MGGAC run on L12 TiPt3, ε_[111] = +1%, uniaxial finished: theoretical band gap = 0.00 eV
DFT-HSE06 run on MgLu2SiO6 (R-3) finished: theoretical band gap = 6.98 eV
DFT-PBEsol run on Al3As2Sb (I-4m2), -4.5% biaxial strain in (001), no Poisson relaxation finished: theoretical band gap = 0.73 eV
HSEsol run on BAl3P3As (Pmm2) finished: theoretical band gap = 1.49 eV
r²SCAN+SOC run on PdCuSb2 (P-3m1) finished: theoretical band gap = 0.00 eV
DFT-HSE06 run on W4Se3STe4 (Pm) finished: theoretical band gap = 1.01 eV
B1WC run on zinc-blende cadmium telluride (F-43m) finished: theoretical band gap = 1.54 eV; vs experiment: band gap = 1.5 eV (bulk)
HISS run on rutile tin dioxide, ε_biax = -0.75% in the (100) plane finished: theoretical band gap = 4.49 eV; vs experiment: unstrained SnO2 (P42/mnm): band gap = 3.6 eV (bulk)
mBJ run on ScSb3Ga4O12 (P2) finished: theoretical band gap = 2.85 eV
DD-RSH-CAM run on ordered Mg0.2Zn0.8Se0.2Te0.8 (R3m), at a pressure of 1 GPa finished: theoretical band gap = 2.15 eV
DFT-PBEsol run on ordered In0.25Ga0.75N (Amm2), ε_biax = -1% in the (001) plane finished: theoretical band gap = 0.78 eV; vs experiment: In0.25Ga0.75N (alloy, wurtzite, P63mc): band gap = 2.71 eV (film, spectroscopic ellipsometry)
DFT-HSE06 run on Rb2HfBr4I2 (C2/m), ε_[010] = +1.2%, uniaxial finished: theoretical band gap = 3.82 eV
LDA (VWN) run on PtCd3 (Pmmm), on the lattice of PtAu3 finished: theoretical band gap = 0.00 eV
SCAN+rVV10 run on bismuth chromite (R-3c) (remark: not the ground state) finished: theoretical band gap = 1.23 eV; vs experiment: BiCrO3 (monoclinic distorted perovskite, C2/c): band gap = 1.4 eV (powder, soft X-ray emission and absorption)
DFT-HSE06 run on MgNiCuZn (F-43m), at a pressure of 5 GPa finished: theoretical band gap = 0.00 eV
DFT-HSE06 run on zinc cyanamide (I-42d) finished: theoretical band gap = 4.85 eV; vs experiment: band gap = 4.32 eV (indirect gap)
DFT-HSE06 run on InAl2As2Sb (Pm) finished: theoretical band gap = 0.92 eV
DFT-HSE06 run on Pd2Au2Sn (I4/mmm), lattice fixed to that of Pd2Au2Al finished: theoretical band gap = 0.00 eV
DD-PBE0 run on Sr2CdO2ClBr (I4mm), on the lattice of Sr2ZnO2ClBr finished: theoretical band gap = 2.84 eV
DFT-HSE06 run on AgHg2GaSe3S (Cm) finished: theoretical band gap = 0.71 eV
DFT-PBEsol run on PtCoO2 (R-3m), -1.5% biaxial strain in the (10-10) plane finished: theoretical band gap = 0.00 eV; vs experiment: unstrained PtCoO2 (delafossite 3R, R-3m): band gap = 0 eV (metallic, no gap)
GW (G0W0@r²SCAN) run on CdPb2S3 (Immm) finished: theoretical band gap = 1.34 eV
DFT-r2SCAN run on ZrV5N6 (P-3m1), lattice fixed to that of ZrTi5N6 finished: theoretical band gap = 0.00 eV
r²SCAN+rVV10 run on ordered Al0.5In0.5GaNAs (Pm) finished: theoretical band gap = 0.16 eV